First-principles data

Na4O(SO4) in P21 was studied in r2SCAN+rVV10, where its formation energy per atom equals -1.80 eV atom⁻¹.
Within r2SCAN, Na4Li11Sr8CuSi8O32 in I-4 is found to have a net spin moment of 0.00 μ_B/atom.
Within r2SCAN+rVV10, Cs3Ba5Pt4Zn3C12P in P3m1 (no spin) is found to have a mass density of 5.81 g cm⁻³, an E_coh of 5.37 eV atom⁻¹ and a total density of states (TDOS) at EF of 0.354 per eV per atom.
Measurements on ScNi4Sn (F-43m) find a volume of 13.67 Å³/atom (diffraction). ScNi4Sn in F-43m (compare: elements) was studied in RPBE, where its V_RPBE equals 14.16 Å³/atom and its energy of formation E_f at the RPBE level equals -0.382 eV atom⁻¹.
Within r2SCAN+rVV10, a (001) slab of Pb2MgZn7Sn2O8 in P1 is found to have a surface energy γ of 0.36 J m-2.
Within r2SCAN, HfNb31Ge15B in Cm is found to have a bulk modulus B0 of 187 GPa.
Within r2SCAN, FeBeAl in C2 is found to have a formation energy per atom of -0.08 eV atom⁻¹.
Within r2SCAN, PbCd5O4(BO3)2 in Pnma is found to have an atomic volume of 12.6 Å³/atom.